Calculated properties

TiGa3 (Pm-3m) (on the lattice of TiAl3) was studied in HSE03, where its bulk modulus equals 105 GPa. CsYCl2Br2 (R3m) was studied in HSE06@PBE, where its calculated band gap equals 5.6 eV. Within HSE06 hybrid DFT, Y4In3BN8 (P3m1) is found to have a calculated smallest direct gap of 1.031 eV and a hole mass (harmonic mean over directions) of 0.437 m_e. Within r2SCAN meta-GGA, niobium vanadium nitride (Nb2VN3) (Cm) (under uniaxial strain of +2.4% in the [100] direction) is found to have a longest distance from N to its first shell of neighbours of 2.266 Å and a mean transverse strain of -0.512 %. Ta2CaSb2O11 (Cm) was studied in SevenNet-0 (machine-learned potential), where its volume equals 15 Å³ per atom. Within PBEsol+DMFT, CoMgC4N4Se4 (I-4) is found to have a largest lasting moment of a d shell in the paramagnet of 2.695 μB and a largest instantaneous moment of a d shell of 2.770 μB. Au2CdGeS4 (Pmn21) was studied in GGA-PBEsol, where its formation energy equals -0.2 eV per atom. Within r2SCAN meta-GGA, L12 Pt3Co (+2% equibiaxial strain in (110), other strain components zero) (remark: doubtful: the run may have ended in a false, metastable or unconverged electronic or spin state) is found to have a density of states within about 0.2 eV of the Fermi level of 1.305 states/eV per atom, a mean Fermi velocity of 2.976 10⁵ m/s, a spin polarisation near the Fermi level of -49.29 %, a largest spin moment on one atom of 2.314 μB and an energy relative to the unstrained cell of 8.970 meV/atom. In the lab, unstrained Pt3Co (Pm-3m) shows an ordered moment of 1.64 μB (for Co, polarized neutron diffraction). Within GGA-PBEsol, zinc germanide (Zn8Ge) (I4/mmm) is found to have a formation energy of 0.1 eV per atom. TlRbK2Cl4 (P2/m) was studied in HSE06 hybrid DFT, where its mean distance from the Tl site to its 6 nearest neighbours equals 3.268 Å. Within r2SCAN+rVV10, the Mg-Pt-In compound Mg3Pt2In2 (R-3m) (same cell size and shape as Mg3Ni2In2) is found to have a calculated band gap of 0.0 eV. Within WC, barium cobalt silicide (BaCo2Si) (Pmmn) (remark: doubtful: it includes the strain energy of another functional's geometry) is found to have a formation energy of -0.2 eV per atom.